Computed values

r2SCAN+rVV10//rev-vdW-DF2 run on [CH3][N]1[SiH]2[N]([CH3])[C]12[CH3] adsorbed on Co(0001) (remark: the same calculation in rev-vdW-DF2 missed its lab check; some starts fell apart, so it may be short-lived) finished: Ead (negative = bound) = -3.70 eV, E_form using CH4, NH3, SiH4 and H2 gases as references = 2.51 eV
r2SCAN-D4//ωB97X-D3(BJ) run on GaCl + O⁺ + 2e⁻ channel in the electron ionization of gas-phase GaOCl (remark: not checked against measurements) finished: thermodynamic threshold energy at 0 K = 16.94 eV
HSE run on β-Ga2O3 in C2/m, Zn_Ga defect, charge +1, spin 1, on the Ga site with 4 O at a mean 1.84 Å, about Cs symmetry, nucleus: Ga with 6 O at 1.92 to 2.06 Å, 2.04 Å from the atom with the most spin, mean of 2 alike (remark: the isotropic part lacks core polarization) finished: ⁶⁹Ga A-tensor eigenvalue of least magnitude = -23.9 MHz, ⁶⁹Ga A-tensor eigenvalue of intermediate magnitude = -24.2 MHz, ⁶⁹Ga principal hyperfine coupling constant (largest in magnitude) = -24.4 MHz
ωB97M-V without VV10//ωB97X-D3(BJ) run on gaseous (CF3CO)2O, name: trifluoroacetic anhydride finished: μ = 1.21 D, rotationally averaged electronic polarisability in the static limit = 9.53 Å^3
ωB97M-V//ωB97X-D3(BJ) run on the gas-phase dissociative ionization e⁻ + [GaF3]2 → GaF3⁺ + GaF3 + 2 e⁻ (remark: not checked against measurements) finished: thermodynamic threshold energy at 0 K = 15.58 eV
PBEsol on r2SCAN geometries run on Sr atom dissolved interstitially in amorphous SiO2, q = +1 e, Fermi level in mid-gap, arithmetic mean over the global-minimum sites of the cells (remark: not checked against measurements; a learned potential made the glass) finished: solution energy with respect to elemental bulk Sr = -0.98 eV, solution energy relative to an isolated Sr atom = -2.79 eV
PBEsol on r2SCAN geometries run on Pt(111) without adsorbates, one impact of a neutral 6.8 eV Xe atom, snapshot at maximum force on the projectile, 30° off normal, 0 K slab, initial line of flight 1.73 and 1.21 Å from two outermost-layer Pt atoms (remark: not checked against measurements; one trajectory, not a mean) finished: system potential energy measured from that of the unperturbed target and the free projectile = 3.17 eV
r2SCAN+rVV10//rev-vdW-DF2 run on B2 ScZn in Pm-3m (remark: not checked against measurements; counts from a magnetic state of an element, which rev-vdW-DF2 finds nonmagnetic) finished: E_f = -0.42 eV atom⁻¹ [experiment: formation enthalpy = -83 kJ/mol (298 K, high-temperature direct synthesis calorimetry)]
ωB97M-V//r2SCAN+rVV10 run on AuMe3(PMe3) adsorbed on hydroxylated α-Al2O3(0001), with 15.3 bridging OH per nm², coverage 0.73 per nm², intact (remark: not checked against measurements) finished: energy of adsorption, negative when adsorption is favorable = -1.14 eV
ωB97M(2) with measured sublimation enthalpies run on reaction Ru(tmm)(CO)3(g) + 7 N2O(g) → Ru(s) + 3 CO2(g) + 4 CO(g) + 3 H2(g) + 7 N2(g), tmm: trimethylenemethane (remark: the same calculation in ωB97M-V missed its lab check) finished: ΔHr at 298 K = -18.29 eV
HISS + one-dimensional multiphonon theory with HSE06 coupling run on monoclinic HfO2, Lu_Hf defect, spin-polarized, total moment 2 μB at charge state +1 and 1 μB at charge state 0 (remark: the same atoms are lower as another defect; the host also self-traps holes; from an extrapolated curve; near or past the s-wave limit, so it only shows fast capture; such values missed their lab check badly, and real capture can be far faster) finished: direct multiphonon hole capture cross-section at room temperature, charge state 0 = 4.4e-15 cm²
RPBE-D3//r2SCAN+rVV10 run on Si2H6 adsorbed on amorphous Si3N4 with 4.3 NH2 and 4.3 NH per nm², coverage 0.86 per nm², intact (remark: not checked against measurements; one small patch, and a learned potential made the glass; the surface is metastable, as it has a lower form) finished: energy of adsorption, negative when adsorption is favorable = -0.51 eV
LAK on r2SCAN geometries run on amorphous In-Ga-Zn oxide (In:Ga:Zn = 3:1:1), In atom (with a share of the trapped electrons; neighbours O at 2.16, 2.22, 2.25, 2.32 and 2.33 Å; nearest metal In at 2.88 Å; 1.8 Å from the defect) at an O vacancy (charge 0; the missing O was bonded to 3 In; nearest metals In at 1.7 Å, In at 1.8 Å, In at 2.2 Å, In at 3.2 Å and Ga at 3.6 Å) (remark: such values missed their lab check, which had only other elements; a learned potential made the glass) finished: ¹¹⁵In quadrupolar coupling constant C_Q = 182 MHz, quadrupole asymmetry parameter η = 0.72
ωB97X-D3(BJ) run on gaseous SnH(OH)3⁻, doublet, anion of: hydridotrihydroxotin finished: energy of zero-point vibrations = 1.217 eV, ω_min (harmonic) = 132 cm^-1, highest harmonic vibrational frequency = 3879 cm^-1
HSE06 on r2SCAN geometries run on amorphous InGaZnO_x (In/Ga/Zn molar ratio 2/1/2), O atom (bonded to 1 In, 1 Ga and 1 Zn; 3.21 Å from the defect) at an O vacancy holding one H (charge -1; as H on metal; the missing O was bonded to 1 In, 1 Ga and 1 Zn; nearest metals Ga at 1.9 Å, Zn at 1.9 Å, In at 2.2 Å, In at 3.5 Å and Ga at 3.5 Å) (remark: such values missed their lab check; a learned potential made the glass; it may ionize in a larger cell; metals trap two of the electrons, and in HSE06 such forms are almost never as stable as charge +1) finished: electric quadrupole coupling constant C_Q of the O-17 nucleus = 4.31 MHz
binary-encounter-Bethe (BEB) theory on Hartree-Fock orbitals with an ωB97M-V threshold run on gaseous ReO2F2, name: difluorodioxorhenium (remark: not checked against measurements; its ionization threshold is unsure; Hartree-Fock's electronic state may differ from DFT's) finished: electron-impact ionization rate constant (Maxwellian EEDF, Te = 2 eV) = 3.9e-17 m³/s, electron-impact ionization rate constant (Maxwellian EEDF, Te = 3 eV) = 4.4e-16 m³/s, electron-impact ionization rate constant (Maxwellian EEDF, Te = 5 eV) = 4.2e-15 m³/s, electron-impact ionization rate constant (Maxwellian EEDF, Te = 10 eV) = 3.2e-14 m³/s
CCSD(T)//ωB97X-D3(BJ) run on loss of F⁻ from IrHF on gas-phase electron attachment to leave neutral IrH (remark: not checked against measurements; a ground state's spin is unsure) finished: thermodynamic threshold energy at 0 K = 0.56 eV
rev-vdW-DF2//r2SCAN+rVV10 run on Co native oxide surface model: wurtzite CoO(0001), 5.7 OH/nm², all bridging, reaction Ru(dmbd)(CO)3 → C9H9O3Ru* + H* (by C-H scission; Ru(dmbd)(CO)3 = tricarbonyl(2,3-dimethylbutadiene)ruthenium), supercell area of 1.40 nm² (remark: r2SCAN+rVV10 missed its lab check on barriers; a lower path may exist; this method nearly closes the oxide's gap) finished: activation energy from the adsorbed state = 0.97 eV, ΔETS (vs. separated reactants) = 0.47 eV
rev-vdW-DF2 run on GaEt3 adsorbed on bare C54-TiSi2(001), molecular adsorption, coverage 0.64 nm⁻² (remark: not checked against measurements; the thin slab distorts; the surface is metastable, as it has a lower form; at best metastable, as a reacted form is lower in r2SCAN+rVV10) finished: energy of adsorption, negative when adsorption is favorable = -1.92 eV
r2SCAN+rVV10 run on Se interstitial inside the layer of free-standing monolayer 2H-WSe2 (remark: the same atoms are lower as another defect; not checked against measurements) finished: neutral-state formation energy with the Se chemical potential set to elemental solid Se = 6.11 eV, zero-charge formation energy in W-rich growth conditions = 6.93 eV, zero-charge formation energy in Se-rich growth conditions = 6.11 eV
r²SCAN run on wurtzite GaN in P63mc, As on Ga's site, in its lowest form at each charge (remark: not checked against measurements) finished: (2+/0) transition level above the valence band = 2.09 eV, ∂(ε(+2/0) − E_VBM)/∂P = 16 meV/GPa, d(EC − ET)/dp, +2/0 level = 20 meV/GPa
r²SCAN run on zinc blende Al0.67Sc0.33N with Lu on 4.17% of the cation sites, stress-free, one quasi-random Al30Sc16Lu2N48 cell (remark: not checked against measurements) finished: ΔE relative to wurtzite = 119.0 meV per formula unit
LAK on r2SCAN geometries run on amorphous InGaZnO4 of low density (5.53 g/cm³), O atom (bonded to 1 Ga and 2 Zn at 1.76 to 1.97 Å), defect-free, quenched sample 7 (remark: such values missed their lab check; a learned potential made the glass; the sign means little, as η is near 1) finished: electric quadrupole coupling constant C_Q of the O-17 nucleus = 4.62 MHz
r²SCAN run on Al1 N1 in P6_3mc, ordered alloy with C on 1 of 8 Al sites, wurtzite-type, modeled with an uncharged Al7CN8 cell in space group P3m1 finished: mean a-axis lattice parameter in terms of the host cell = 3.063 angstrom, average lattice parameter c referred to the host unit cell = 4.764 angstrom, volume difference from the pure host crystal per carbon atom = -11.3 Å^3